Calculated properties

Compound	Symmetry	System	measured	Theory	Result
CdI2-type cobalt bromide	-	-	-	vdW-DF-cx	average volume per atom 23 A^3/atom
tetragonal thallium monosulfide	I4/mcm	-	a = 7.81 Å (B37)	vdW-DF2	lattice parameter a 8.199 Å; cell parameter along the c axis 7.227 Å
shcherbinaite (vanadium(V) oxide)	-	on the r2SCAN+rVV10 structure	band gap 2.2 eV	PBE0	theoretical bandgap 4.0 eV
aragonite-type barium carbonate	-	-	a = 6.436, b = 5.31, c = 8.912 Å (298 K, diffraction, on the paper's own axes)	SCAN	lattice parameter a 6.350 Å; unit cell dimension b 5.320 Å; cell parameter along the c axis 8.956 Å
Bi3(TeO6)(BO3)	P63	-	-	r2SCAN meta-GGA	formation energy -1.6 eV per atom
Li2MoO4 (lithium molybdate)	R-3	-	-	LAK	theoretical minimum direct band gap 4.86 eV
Cu2O(SO4)	C2/m	-	-	revPBE	theoretical bandgap 0.3 eV
cubic cesium sodium iron chloride	-	-	a = 10.278 Å (30 K, neutron powder diffraction)	r2SCAN+D4	lattice parameter a 10.317 Å
FePS3 (iron phosphorus trisulfide)	C2/m	-	ordered moment 4.52 μB (monoclinic layered, single crystal, for Fe, 2 K, single-crystal neutron diffraction)	PBE+U	local spin moment on Fe 3.50 μ_B
higher manganese silicide Mn15Si26	-	-	a = 5.525 Å (298 K)	r2SCAN+rVV10	lattice parameter a 5.441 Å; cell parameter along the c axis 64.227 Å
Cs2MgSn3Se8	P212121	-	a = 7.905, b = 12.766, c = 18.474 Å (293 K, diffraction, on the paper's own axes)	DFT (PBE)	lattice parameter a 8.083 Å; unit cell dimension b 13.764 Å; cell parameter along the c axis 18.862 Å
Mn5Si3-type Zr5Si3	-	-	formation enthalpy -138 kcal/mol (298 K)	HSEsol	formation energy -1.0 eV per atom